DFT results

When CaCd₂Sb₂ (C2/m) is calculated with GGA-PBE, the V/N is 29.5 Å3/atom. When CaCd2Sb2 (P-3m1) is measured, the volume is 28.44 Å³/atom (diffraction).

When NbW₂Mo₂ (Fmmm) is calculated with MACE-MPA-0 (machine-learned potential), the V/N is 16.3 Å3/atom.

We ran GGA-PBEsol on AuTl2 (I4/mcm) and found that its V/N is 24.3 Å3/atom. In the lab, AuTl2 (I4/mcm) shows a volume of 24.60 Å³/atom (diffraction).

When Ga4AlP5 (Imm2) is calculated with PET-OMat-S (machine-learned potential), the V/N is 20.9 Å3/atom.

When GaAlPSb (R3m) is calculated with DFT-LDA, the V/N is 23.9 Å3/atom.

We ran DFT-LDA on monoclinic GaAlO₃ and found that its V/N is 9.8 Å3/atom.

When ferroelectric LN is calculated with GGA-PBEsol, the V/N is 10.6 Å3/atom. Measurements on LiNbO3 (R3c) find a volume of 10.62 Å³/atom (293 K, diffraction).

We ran GGA-PBE on MgPb (P4/mmm) and found that its V/N is 26.4 Å3/atom.

When In₄PAs₃ (Cm) is calculated with r²SCAN, the V/N is 27.8 Å3/atom.

When GaAl₂As₂P (P3m1) is calculated with PET-MAD-S 1.6 (machine-learned potential), the V/N is 22.1 Å3/atom.

When InCu₃O₂ (R-3m) is calculated with GGA-PBEsol, the V/N is 15.4 Å3/atom.

We ran MACE-MPA-0 (machine-learned potential) on SnGe2SiO8 (Pmmn) and found that its V/N is 10.0 Å3/atom.

We ran PET-MAD-S 1.6+D3(BJ) (machine-learned potential) on Mg7CdS4Te2Se2 (Pm) and found that its V/N is 25.9 Å3/atom.

When ScCd₃ (P6₃/mmc) is calculated with SevenNet-0 (machine-learned potential), the V/N is 21.7 Å3/atom. Experiment gives ScCd3 (P63/mmc) a volume of 21.05 Å³/atom (diffraction).

When NbVN₂ (P-6) is calculated with GGA-PBEsol, the V/N is 10.3 Å3/atom.

We ran PET-MAD-S 1.6 (machine-learned potential) on FeB-type TiSi (Pnma) and found that its V/N is 14.8 Å3/atom.

We ran MACE-MPA-0 (machine-learned potential) on NiCo2S4 (Fd-3m) and found that its V/N is 14.6 Å3/atom.

We ran CHGNet 0.3.0 (machine-learned potential) on Mn₃Ir (P6₃/mmc) and found that its V/N is 11.8 Å3/atom.

When delta-NbNi₃ is calculated with GGA-PBE, the V/N is 12.4 Å3/atom. Experimentally, it has a volume of 12.44 Å³/atom (diffraction).

We ran CHGNet 0.3.0+D3(BJ) (machine-learned potential) on Sc₂InN₃ (C2/m) and found that its V/N is 11.6 Å3/atom.

We ran GGA-PBEsol on α′-Ag₃In (Pm-3m) and found that its V/N is 17.7 Å3/atom. Experiment gives it a volume of 17.79 Å³/atom (diffraction).

When Nb₃W (Fm-3m) is calculated with GGA-PBE, the V/N is 17.5 Å3/atom.

We ran PET-OMAD-S (machine-learned potential) on R8 germanium (R-3) and found that its V/N is 20.4 Å3/atom. Measurements on Ge (Fd-3m) find a volume of 22.64 Å³/atom (298 K, diffraction).

We ran MACE-MPA-0 (machine-learned potential) on AgAl (P-6m2) and found that its V/N is 16.9 Å3/atom. As measured, AgAl (R-3m) has a volume of 17.18 Å³/atom (diffraction).

When Cs₂Rb₂Au₇Sn₂ (R3m) is calculated with GGA-PBEsol, the V/N is 30.2 Å3/atom.

We ran GGA-PBE on MgZnO₂ (Pmc2₁) and found that its V/N is 12.3 Å3/atom.

We ran PET-MAD-S 1.6 (machine-learned potential) on LaRh₂B₂C (I4/mmm) and found that its V/N is 12.8 Å3/atom.

We ran AM05 on V₆FeNi (Pm-3) and found that its V/N is 12.2 Å3/atom.

We ran optB88-vdW on BaSrHfZrO6 (Pmmm) and found that its V/N is 14.6 Å3/atom.

When cubic germanium monotelluride is calculated with GGA-PBEsol, the V/N is 25.5 Å3/atom. As measured, it has a volume of 27.27 Å³/atom (diffraction).

We ran PET-OMat-S+D3(BJ) (machine-learned potential) on VNbO5 (Pm) and found that its V/N is 12.6 Å3/atom.

When SnW₃S₄Se₄ (P-6m2) is calculated with rVV10, the V/N is 21.1 Å3/atom.